## NbP (P-6m2), (11-20) surface, 4.9 Å film
DFT (LDA) results
work function: 4.67 eV

## RuRhAl2 (P4/mmm), (110) surface, 6.3 Å film
DFT-r2SCAN results
work function: 4.75 eV

## SnMgO2 (P4/nmm), (100) surface, 4.7 Å film
PBE+D3 results
work function: 4.46 eV

## tetragonal AgFeAs (P4/nmm, #129), (001) slab, 6.1 Å thin film
DFT-PBEsol results
remark: doubtful
work function: 3.63 eV

## C (R-3m), sheet, 5 layers
DFT (LDA) results
work function: 4.70 eV
experiment: C (graphene, P63/mmc): work function 4.6 eV (monolayer)

## HfPtGe2 (Pmn21), (100) surface, 5.8 Å film
DFT-PBE results
work function: 4.34 eV

## MnP-type NiSi (Pnma, #62), (110) slab, 5.6 Å thin film
r2SCAN+rVV10 results
work function: 4.73 eV
experiment: NiSi (Pnma): work function 4.82 eV

## trigonal RhAsI (P3m1, #156), two-dimensional structure, 2-layer slab
PBE+D3(BJ) results
remark: doubtful
work function: 4.54 eV

## YPtSb (F-43m), (110) surface, 9.2 Å film
DFT-PBEsol results
work function: 3.60 eV

## Ag, (0001) film, about 7 Å thick, with Ni for the outermost Ag
DFT-PBE results
work function: 4.71 eV

## orthorhombic WCoSi (Pnma, #62), (100) slab, 6.0 Å thin film
DFT-PBEsol results
work function: 4.62 eV

## HfZrVSe6 (P3m1), sheet, 1 layer
DFT (LDA) results
remark: doubtful
work function: 5.82 eV